{"formula": "Ge3O4", "sg": "P2_1/c", "xc": "DD-RSH-CAM", "calculated smallest direct gap [eV]": 3.979}
{"formula": "O2Te", "sg": "Aea2", "xc": "SCAN+rVV10", "volume [Å³/atom]": 14.0, "experiment": "O2Te (P41212): volume = 14.66 Å³/atom (diffraction)"}
{"formula": "Ru2Si", "sg": "P-62m", "case": "on the lattice of Co2Si", "xc": "DFT-LDA", "density of states within about 0.2 eV of the Fermi level [states/eV per atom]": 0.589}
{"formula": "Ti3C2N", "sg": "I4/mmm", "xc": "HISS", "remark": "without LO-TO splitting", "highest zone-center phonon frequency [cm-1]": 719}
{"formula": "Ag8Te3Se", "sg": "P1", "xc": "PET-OMAD-S+D3(BJ) (machine-learned potential)", "formation energy [eV/atom]": 0.02}
{"formula": "AlGeRe6", "sg": "Pm-3", "xc": "GGA-PBEsol", "calculated band gap [eV]": 0.00}
{"formula": "BiO8SbV2", "sg": "P2", "case": "+4.5% (100) biaxial strain", "xc": "PET-OMat-S (machine-learned potential)", "energy relative to the unstrained cell [meV/atom]": 6.526, "mean in-plane stress, positive in tension [GPa]": 1.093}
{"formula": "LaPt3", "sg": "Pm-3m", "xc": "HISS", "remark": "doubtful", "mean Fermi velocity [10⁵ m/s]": 5.350}